Within r2SCAN+rVV10, the (10-10) surface of WCoGe (space group P-62m) (5.2 Å film) (remark: doubtful: it includes the strain energy of another functional's geometry) is found to have a surface energy per unit area of 2.69 J/m^2. Within r2SCAN, a (10-11)-oriented Be2CaP2 surface (space group P-3m1) (film thickness 8.7 Å) is found to have a valence band maximum below the vacuum level of 4.01 eV. As measured, undoped Cu2MgSiS4 (Pmn21) has an optical gap of 3.2 eV (at an unstated temperature, by diffuse reflectance). Lutetium substituting for magnesium in wurtzite-stannite Cu2MgSiS4 (site fraction 1/4) was studied in r2SCAN, where its calculated widest DOS gap near the Fermi level EF equals 1.931 eV and its calculated energy gap between occupied and unoccupied states equals 0.142 eV. The (001) surface of ZrCuGe (space group Pnma) (11.0 Å film) was studied in PBEsol, where its electron work function equals 3.52 eV. a (0001)-oriented InCa3N3 surface (space group P6_3/m) (film thickness 7.5 Å) was studied in LDA (remark: doubtful: it includes the strain energy of another functional's geometry), where its surface energy per unit area equals 0.74 J/m^2. Within r2SCAN, the (110) surface of Mg2Cr2O7 (space group C2/m) (4.9 Å film) is found to have a magnetic moment per atom of 0.18 μB per atom. Sb substituting for Ti in 1T-TiTe2 (space group P-3m1) (1 in 9) was studied in r2SCAN+D3(BJ)-ATM, where its mean density of states in a window of roughly ±0.4 eV centred on EF equals 0.423 states/eV per atom. The (001) surface of Mg5Pt6In (space group Immm) (6.3 Å film) was studied in PBEsol, where its mean density of states in a window of roughly ±0.2 eV centred on EF equals 0.363 states/eV per atom. Phosphorus substituting for tellurium (site 3 of 3) in TiHf2Se3Te3 (space group P3m1) (site fraction 1/12) was studied in r2SCAN+D3(BJ), where its cell length a equals 3.777 Å, its c equals 19.40 Å, its average nearest-neighbor distance at the 3-coordinate dopant site equals 2.404 Å and its relative variation of the volume per atom equals -0.892 %. A neutral native barium interstitial in Ga3BaSi (space group I4mm) (45-atom supercell, referenced to the pure elements) was studied in PBEsol, where its ΔEf equals 3.65 eV. Within r2SCAN, Pt substituting for In in Ni3In (space group P63/mmc) (1 in 6) is found to have a mean density of states in a window of roughly ±0.4 eV centred on EF of 0.941 states/eV per atom, a DOS spin polarization near EF of -47.56 % and a largest local spin magnetic moment μ_spin of 0.425 μ_B. Within HISS, cadmium substituting for gold in AuRu2Y3 (space group P4/mmm) (site fraction 1/4) is found to have a mean density of states in a window of roughly ±0.4 eV centred on EF of 0.422 states/eV per atom. Within TM, HgP2 (space group P6_3/mmc) (remark: doubtful: it includes the strain energy of another functional's geometry) is found to have a heat of formation of 0.04 eV/atom. a (100)-oriented Co2La2Mg3 surface (space group C2/m) (film thickness 5.0 Å) was studied in r2SCAN, where its electron work function equals 2.91 eV. Lithium substituting for silver (next to 2 Ag and 10 Au) in Ag3Au13 (space group Amm2) (site fraction 1/6) was studied in r2SCAN, where its cell length a equals 8.292 Å, its b lattice parameter equals 8.230 Å, its c equals 8.153 Å, its average nearest-neighbor distance at the 12-coordinate dopant site equals 2.874 Å and its relative variation of the volume per atom equals -0.630 %. Measurements on CoAs2O6 (P-31m) find an ordered moment of 2.66 μB (for Co, low-temperature neutron powder diffraction). CoAs2O6 (space group P-31m) was studied in PBEsol+SOC (remark: not the ground state), where its largest local spin magnetic moment μ_spin equals 2.631 μ_B and its magnitude of the largest atomic orbital magnetic moment equals 0.208 μ_B. Cl substituting for N in Mg3AuN (space group Pm-3m) (1 in 8) was studied in r2SCAN (remark: doubtful), where its energy of substitution equals 2.02 eV. Pb substituting for Ag in Ag2CdSnS4 (space group Pmn21) (1 in 8) was studied in HSE06, where its calculated widest DOS gap near the Fermi level EF equals 1.451 eV and its calculated energy gap between occupied and unoccupied states equals 0.000 eV. A neutral cobalt monovacancy (6-fold site) in Co4La2Ba2O11 (space group Pmmm) (38-atom supercell, referenced to the pure elements) was studied in HSE06 (remark: doubtful: it includes the strain energy of another functional's geometry), where its ΔEf equals 3.75 eV. BaMgLa2O5 (space group Immm) was studied in CAM-B3LYP, where its calculated band gap equals 7.25 eV. Within r2SCAN, the (001) surface of Al5Se8 (space group F-43m) (10.4 Å film) is found to have a mean distance to the closest neighbouring atom of 2.446 Å, a z_max − z_min of the slab's atomic positions of 8.316 Å and a shortest interatomic distance of 2.368 Å. A (010) surface slab of Zn5Pd (ca. 12 Å thick, outermost zinc exchanged for magnesium) was studied in PBEsol (remark: doubtful), where its mean density of states in a window of roughly ±0.2 eV centred on EF equals 0.305 states/eV per atom. Within r2SCAN, a neutral oxygen monovacancy (next to 1 Ta) in Ta2FeO6 (space group C2/m) (supercell size: 36 atoms) (remark: doubtful) is found to have a total spin moment ms of the cell of 14 μ_B and a largest local spin magnetic moment μ_spin of 3.620 μ_B. a (10-10)-oriented PdHfSi surface (space group P-62m) (film thickness 13.2 Å) was studied in r2SCAN, where its mean density of states in a window of roughly ±0.2 eV centred on EF equals 0.304 states/eV per atom.